## Hg3Se3Te4Zn4 in R3m, (0001) biaxial strain, ε = +2%
HSE06 results
computed band gap: 0.3 eV

## AsNO in I212121, on the lattice of PNO
HSE06 results
computed band gap: 4.3 eV

## alpha-SnS in Pnma
HSE06 results
computed band gap: 1.4 eV
measured: band gap = 1.08 eV (orthorhombic)

## BiHg3I3 in Pm, ε_[010] = -1.5%, uniaxial
PBEsol results
computed band gap: 0.0 eV

## MnO3Sr in R-3c, magnetic moments reversed on every other (0001) plane
HSE06 results
computed band gap: 2.0 eV
measured: MnO3Sr (4H hexagonal perovskite, P63/mmc): band gap = 2.5 eV (film, UV-Vis transmission)

## Br4CaK2 in I4/mmm
HSE06 results
computed band gap: 5.1 eV

## CoC4N2H4Br2 in Cmmm
HSE06 results
computed band gap: 2.4 eV

## Pt3Si in C2/m, (001) biaxial strain, ε = +1.5%
HSEsol results
computed band gap: 0.0 eV

## BaPRb in F-43m
LDA results
computed band gap: 0.9 eV

## Fe2GeMn2Sc4Si3 in Pm, (010) biaxial strain, ε = -1.5%
HSE12 results
computed band gap: 0.0 eV

## Co3Ga2Ni3 in Pmmm, (001) biaxial strain, ε = +1.2%
TASK results
computed band gap: 0.0 eV

## Br5Li2Ni in Cm
HSE06 results
computed band gap: 1.0 eV

## Bi2FeNb6 in P-62m, (11-20) biaxial strain, ε = -1.5%
HSEsol+SOC results
computed band gap: 0.0 eV

## S4Se2Ta2W in P3m1
r2SCAN+D3(BJ) results
computed band gap: 0.0 eV

## HfS8SnTi2 in P3m1
HSE06 results
computed band gap: 1.1 eV

## half-Heusler GePtTi in F-43m, (110) biaxial strain, ε = +1.2%
B3PW91 results
computed band gap: 1.9 eV

## Li7O6Ta in R3, (10-10) biaxial strain, ε = -0.5%
evGW0@r2SCAN results
computed band gap: 7.4 eV

## Pt4S in P-421c, at 10 GPa
HSE06 results
computed band gap: 0.0 eV

## AlF6Li in Fm-3m
HSE06 results
remark: doubtful: a missing or small moment may come from starting with too little spin, or none
computed band gap: 0.0 eV

## Cu3Au-type Pt3Ti
HSE06 results
computed band gap: 0.0 eV

## AuCl3 in P2_1/c
LDA results
computed band gap: 1.3 eV

## CSbZr6 in R-3
AM05 results
computed band gap: 0.0 eV

## TiSi3O8 in P2/m, +1.5% biaxial strain in the (001) plane
GW (G₀W₀@PBE) results
computed band gap: 3.3 eV

## Mo4PtNi in P2/m
HSEsol results
computed band gap: 0.0 eV

## ordered In0.625Ga0.375As in Pmm2
M11 results
computed band gap: 4.1 eV

## Ge3Mg4Sr in P4/mmm
HSE06 results
computed band gap: 0.0 eV

## C20H10N2 in P-1, under 1.5 GPa pressure
non-SCC DFTB+LJ (tight binding) results
computed band gap: 1.5 eV

## wurtzite GaP in P63mc
DD-RSH-CAM results
computed band gap: 2.2 eV
measured: GaP (P63mc): band gap = 2.19 eV (nanostructure, film, 10 K, photoluminescence excitation)

## ordered Si2.5Ge1.5C in R3m
PBEsol results
computed band gap: 0.0 eV

## Cl4K2Zn in C2/m
PBEsol results
computed band gap: 3.8 eV

## La2MnO4 in I4/mmm
HSE06 results
computed band gap: 0.0 eV

## Co2Fe4MnPd in P4_2/mmc
HSE06 results
computed band gap: 0.0 eV